formula & symmetry & case & method & remark & result & lab value \\
\hline
monoclinic ordered Mg$_{0.25}$Zn$_{0.75}$S & Cm & (010) slab, 3.8 Å slab & HISS & - & calculated minimum vertical band gap 4.779 eV & Mg0.25Zn0.75S (alloy, P63mc): band gap 3.95 eV (film, 300 K, optical transmission) \\
stannite-type Cu$_2$CdSiTe$_4$ & - & Pt replacing Cd (PtCd), 1 in every 4 substituted & MS-PBEl & doubtful: it includes the strain energy of another functional's geometry & substitution energy E$_{sub}$ 1.08 eV & - \\
beta-NaFeO2-type zinc germanium dinitride & - & (010) slab, 12.8 Å slab & SevenNet-l3i5+D3(BJ) (machine-learned potential) & - & specific surface energy 2.10 J/m2 & - \\
SrYAgSSe2 & Cmcm & - & DFT-PBEsol & - & harmonic average of the effective mass of holes over crystal directions 0.371 mₑ; G$_{VRH}$ 30.25 GPa; polycrystalline Young's modulus (Hill) 76.85 GPa; Poisson's ratio (Voigt–Reuss–Hill average) 0.270; aggregate compressional wave velocity V$_P$ 4.147 km s⁻¹ & - \\
orthorhombic MgLaSn & Fmmm & - & DFT-PBEsol & doubtful: it relaxed to a cell whose proportions differ from the given one's by over 8% & atomic volume 27.9 Å³ per atom & - \\
orthorhombic PdNi$_2$B & Cmcm & - & DFT-PBEsol & - & atomic volume 10.1 Å³ per atom & - \\
ZrRu3C & Pm-3m & Ti substituting for Zr, 1 in 8 & DFT-PBEsol & - & DOS near E$_F$ (about ±0.4 eV) 0.332 states/eV per atom & - \\
hexagonal Ba$_2$Ag$_3$In$_6$ & P-62m & (10-10) slab, 7.4 Å slab & DFT (r2SCAN) & - & average nearest-neighbour interatomic distance 2.902 Å; geometric slab thickness excluding atomic radii 5.068 Å; smallest interatomic separation 2.658 Å & - \\
tetragonal Nb$_5$Mo$_4$Co & P4/mmm & (110) slab, 6.8 Å slab & DFT (r2SCAN) & - & total magnetic moment per atom 0.14 μ_B/atom & - \\
Mg$_2$Sc$_3$Pd$_4$ & - & (0001) surface slab, ca. 9 Å thick, in the ordered crystal's own setting, outermost Sc sites occupied by Hf & DFT-PBEsol & - & average nearest-neighbour interatomic distance 2.674 Å; distance between the outermost atomic planes 7.079 Å; nearest-neighbor distance between a substituted site and the rest of the film 2.574 Å & - \\
BaZnIn3 & I4mm & - & HISS & - & DOS near E$_F$ (about ±0.4 eV) 0.279 states/eV per atom & - \\
Pt7In & Fm-3m & Ge substituting for In, 1 in 4 & r2SCAN+SOC & - & DOS near E$_F$ (about ±0.4 eV) 0.934 states/eV per atom & - \\
tetragonal CaCoMnGe$_2$ & I-4m2 & (100) slab, 7.9 Å slab & HSEsol & doubtful & work function φ 3.97 eV & - \\
tetragonal GdPt$_2$Si$_2$ & P4/nmm & (100) slab, 8.3 Å slab & MACE-MPA-0 (machine-learned potential) & - & specific surface energy 1.25 J/m2 & - \\
CoSeS & P3m1 & sheet, 2 layers & rVV10 & - & calculated band gap 0.00 eV & - \\
Cu3AsS4 & Pmn21 & Ni substituting for Cu (site 1 of 2), 1 in 12 & BEEF-vdW & doubtful: it includes the strain energy of another functional's geometry & substitution energy E$_{sub}$ 0.29 eV & - \\
tetragonal Cs$_2$AgF$_4$ & I4/mmm & (100) slab, 11.1 Å slab & hybrid DFT (HSE06) & doubtful: the run may have ended in a false, metastable or unconverged electronic or spin state & DOS near E$_F$ (about ±0.2 eV) 0.254 states/eV per atom & - \\
orthorhombic WMo$_2$VSe$_8$ & Pmm2 & neutral W-on-Se antisite (W$_\text{Se}$) (next to 2 Mo and 1 V), periodic cell with 24 atoms & DFT (LDA) & - & DOS near E$_F$ (about ±0.4 eV) 0.104 states/eV per atom & - \\
monoclinic CuIn$_3$ & P2$_1$/m & - & hybrid DFT (HSE06) & doubtful: it includes the strain energy of another functional's geometry & formation energy from the elements 0.00 eV atom⁻¹ & - \\
monoclinic ZrS$_2$I$_2$ & C2/m & nanosheet, layer count 2 & r2SCAN+D3(BJ)-ATM & - & E$_{vac}$ − E$_{VBM}$ 6.28 eV & - \\
tetragonal YSc$_2$Ir$_3$ & P4/mmm & (110) slab, 4.6 Å slab & PET-OMat-S (machine-learned potential) & - & specific surface energy 1.44 J/m2 & - \\
monoclinic YZr$_5$N$_6$ & C2/m & - & hybrid DFT (HSE06) & - & calculated band gap 0.00 eV & - \\
Zr2Pt2AlBi & I-42d & (110) surface, 6.7 Å film & DFT (r2SCAN) & - & specific surface energy 1.72 J/m2 & - \\
Ba5Ca & Amm2 & (010) surface, 8.5 Å film & DFT (r2SCAN) & doubtful: the cells may differ in a second way, such as a distortion that only some of them made, so their differences needn't come from the stated change & work function φ 2.35 eV & - \\